DFT results

Experimentally, YRh (Pm-3m) has a volume of 19.77 Å³/atom (diffraction). r²SCAN predicts that B2 YRh [Pm-3m] has a volume of 19.9 Å³ per atom.
r2SCAN+rVV10 with HSE06 band edges predicts that a film of cubic RbI (110) on tetragonal CuInSe2 (101) has a valence offset (film less substrate) of -1.82 eV and a conduction offset (film less substrate) of 2.05 eV.